Simulation summary

## CuIr (P-3m1, trigonal)
r2SCAN meta-GGA results
mean density of states in a window of roughly ±0.2 eV centred on EF: 0.815 states/eV per atom
average band velocity magnitude at EF: 4.342 10⁵ m/s
direction-averaged Drude plasma frequency: 6.486 eV
ħω_p,ab: 6.582 eV
Drude plasma energy ħω_p along the c axis: 6.289 eV
mean ρ0 × λ over crystal directions: 6.723 10⁻¹⁶ Ω m²

## rock-salt CaS (Fm-3m), +1.6% biaxial strain in the (111) plane, other dimensions held
PBE+D3 results
strain energy: 4.679 meV per atom
mean in-plane stress σ∥ (positive = tensile): 2.080 GPa

## Ba4Cl5F3 (P-43m, cubic)
DFT-LDA results
electron effective mass: 0.46 m₀

## B1 HfN
PBEsol+SOC results
atomic volume: 11.3 Å³/atom
measured: volume = 11.53 Å³/atom (diffraction)